Measurements on undoped AlLiSe2 (Pna21) find a band gap of 3.6 eV (powder, optical band gap). When a neutral selenium vacancy (site 2 of 2) in AlLiSe₂ (Pna2₁) (32-atom simulation cell) is calculated with hybrid DFT (HSE06), the computed widest band gap in the vicinity of the Fermi level is 3.441 eV and the computed highest occupied to lowest unoccupied eigenvalue gap is 3.441 eV. We ran CAM-B3LYP on an antimony-on-polonium substitution in FrLiPo₂Zn (I4̄m2) (1/10 substitution) and found that its computed widest band gap in the vicinity of the Fermi level is 3.198 eV, its computed highest occupied to lowest unoccupied eigenvalue gap is 3.198 eV, its net spin magnetisation per cell is 1 Bohr magnetons and its maximum site-projected spin moment is 0.374 Bohr magnetons.